Calculations on a two-dimensional structure of Ga2TeSe (P3m1, #156) (3-layer stack) with HSE06@PBE yield a calculated min. direct gap of 1.397 eV. Measurements on GaTe0.5Se0.5 (alloy, monoclinic, C2/m) find a band gap of 1.8 eV (nanostructure, photoluminescence).
Calculations on a two-dimensional structure of PtS2 (P-3m1, #164) (2-layer stack) with optB88-vdW yield a calculated min. direct gap of 1.294 eV.
With PBE+D3(BJ), we obtain for a two-dimensional structure of BiSbTe3 (P2/m, #10) (layer count 1) a calculated min. direct gap of 1.037 eV.
Calculations on CuAuCs2O2 (C2/m, #12) with AM05 yield a calculated min. direct gap of 1.341 eV.
With HSE06@PBE, we obtain for a two-dimensional structure of 1T-HfS2 (P-3m1, #164) (layer count 1) a calculated min. direct gap of 3.159 eV.
With HSE06@PBE, we obtain for a two-dimensional structure of BiSbSeTe2 (C2/m, #12) (2-layer stack) a calculated min. direct gap of 0.751 eV.
Calculations on the (10-10) Al3In3P3Sb2As surface (P31m, #157) (12.6 Å thick film) with DFT (LDA) yield a calculated min. direct gap of 0.854 eV.
Calculations on a two-dimensional structure of Al2SeS (P63mc, #186) (3-layer stack) with PBE+D3(BJ) yield a calculated min. direct gap of 2.460 eV.
With DFT (LDA), we obtain for the (010) surface of AlNbO4 (Pnc2) (9.2 Å film) a calculated min. direct gap of 2.741 eV.
With DFT-PBE, we obtain for the (1 0 0) Al4GaSb5 surface (Imm2, #44) (8.7 Å thick film) a calculated min. direct gap of 0.697 eV. As measured, Al0.8Ga0.2Sb (alloy, F-43m) has a band gap of 1.49 eV (300 K, cast ingot, p-type 8.6e17 to 2.8e18 cm-3, optical).
With rev-vdW-DF2, we obtain for a two-dimensional structure of ZnGeCl6 (C2, #5) (layer count 1) a calculated min. direct gap of 2.409 eV.
Calculations on AlGaO3 (R3c, #161) with HSE06@PBE yield a calculated min. direct gap of 5.744 eV. Experiment gives AlGaO3 (alloy, R-3c) a band gap of 6.45 eV (film, XPS energy-loss onset).